DFT results

barium aluminum tantalate [Fm-3m, no. 225] was studied in GGA-PBEsol, where its formation energy equals -3.08 eV per atom.
Within GGA-PBEsol, HfSi3O8 [P2/m] is found to have a formation energy of -2.90 eV per atom.
Hf2CoCuSn2 [P3m1, no. 156] was studied in GGA-PBE (remark: doubtful: it includes the strain energy of another functional's geometry), where its formation energy equals -0.37 eV per atom.
Within GGA-PBE, diplatinum silicide [P63/mmc, no. 194] is found to have a formation energy of -0.44 eV per atom. In the lab, Pt2Si (I4/mmm) shows a formation enthalpy of -213 kJ/mol (298 K).
Within GGA-PBEsol, cobalt monosilicide [P63/mmc, no. 194] is found to have a formation energy of -0.46 eV per atom. When CoSi (P213) is measured, the formation enthalpy is -95 kJ/mol (give or take 0.021, at 298 K, by Knudsen effusion mass spectrometry).
Fe6PtGe [P4/mmm, no. 123] was studied in GGA-PBE, where its formation energy equals -0.09 eV per atom.
Within PBE+U, LiCu2NiF7 [C2/c, no. 15] is found to have a formation energy of -2.12 eV per atom.
Within PET-OMAD-S (machine-learned potential), Cs2SnPbI6 [P4/m, no. 83] is found to have a formation energy of -1.12 eV per atom.
Within GGA-PBE, Na2ZnSnO4 [C2221, no. 20] (remark: doubtful: it includes the strain energy of another functional's geometry) is found to have a formation energy of -1.55 eV per atom.
VHfTaTe6 [P3m1, no. 156] was studied in LDA (remark: doubtful: it includes the strain energy of another functional's geometry), where its formation energy equals -0.47 eV per atom.
Within GGA-PBEsol, TaSbO5 [Pm, no. 6] is found to have a formation energy of -2.06 eV per atom.
Within LDA, TaNbBi2O10 [Pm, no. 6] (remark: doubtful: it includes the strain energy of another functional's geometry) is found to have a formation energy of -1.98 eV per atom.
Within GGA-PBEsol, ZrTiSiGe [Pmmm, no. 47] is found to have a formation energy of -0.56 eV per atom.
Within LDA, WGeSi2O8 [P3m1, no. 156] (remark: doubtful: it includes the strain energy of another functional's geometry) is found to have a formation energy of -2.35 eV per atom.
Within r²SCAN, MgLaLuO4 [I4mm, no. 107] is found to have a formation energy of -3.42 eV per atom.
Al3As2Sb [P3m1, no. 156] was studied in LDA, where its formation energy equals -0.36 eV per atom.